Calculated properties

Hf2CrN3 (space group Immm), (001) surface, 18.4 Å film | r²SCAN+rVV10 | magnetization M 0.5 μB/atom
PtRh2Mg (space group P4/mmm) | r2SCAN | average DOS within approximately ±0.4 eV of the Fermi level 0.769 states/eV per atom
K2AuSb (space group Cmcm), Cd substituting for Au, 1 in 8 | r2SCAN (remark: doubtful) | substitution energy E_sub 1.1 eV
Ru2Ir (space group P-3m1), (10-10) surface, 4.7 Å film | r2SCAN | E_surf 2.9 J/m2
Cr4N(010) surface (space group Fdd2), 4.6 Å slab | PBEsol (remark: doubtful) | E_surf 2.8 J/m2
Ag5Zr3, (110) thin film, around 7 Å in thickness | optB88-vdW | work function φ 3.9 eV
Ca2TiSiSe2O12 (space group C2) | HSE06 | mean atomic volume 11 Å3/atom
NiI3 (space group R-3), two-dimensional crystal, 1-layer-thick film | rVV10 (remark: doubtful: the cells may differ in a second way, such as a distortion that only some of them made, so their differences needn't come from the stated change) | average DOS within approximately ±0.2 eV of the Fermi level 0.941 states/eV per atom
Al2Ru (space group I4/mmm), Cd on the Ru site (CdRu), on 1 of 16 sublattice sites | HISS+SOC | theoretical largest energy gap near the Fermi level 0.724 eV | theoretical HOMO-LUMO energy gap ΔEHL 0.724 eV; vs expt.: undoped Al2Ru (Fddd): band gap = 0.3 eV (polycrystal, 95% dense, Arrhenius fit of resistivity above 500 K)
GaPt2Fe (space group I4/mmm), neutral Ga antisite on the Pt site (GaPt), 32 atoms per supercell, pure elements as reference | PET-OMat-S (machine-learned potential) | formation energy E_f 1.0 eV
In2Au5(110) surface (space group C2/c), 9.6 Å slab | HSE06 | average DOS within approximately ±0.2 eV of the Fermi level 0.262 states/eV per atom
MoRh4 (space group I4/m) | PBEsol | mean atomic volume 14 Å3/atom
AuNi3O (space group Pm-3m), Cl on the O site (ClO), on 1 of 7 sublattice sites | HSE06 | average DOS within approximately ±0.4 eV of the Fermi level 0.338 states/eV per atom
Fr2Na3Br5 (space group C2/m) | PBEsol (remark: without LO-TO splitting) | top zone-centre optical mode 169 cm⁻¹
Zn2CdMg2Se5 (space group R3m) | HSE06 | theoretical Eg 2.2 eV
Al6Ni4CoIr (space group I4mm), neutral Co antisite on the Ni site (CoNi) (site 1 of 4), 24-site supercell | TM | average DOS within approximately ±0.4 eV of the Fermi level 0.468 states/eV per atom | spin polarization near the Fermi level -0.24 % | net magnetic moment of the simulation cell (spin only) 1.663 μ_B | largest local magnetic moment (spin contribution) 0.580 μ_B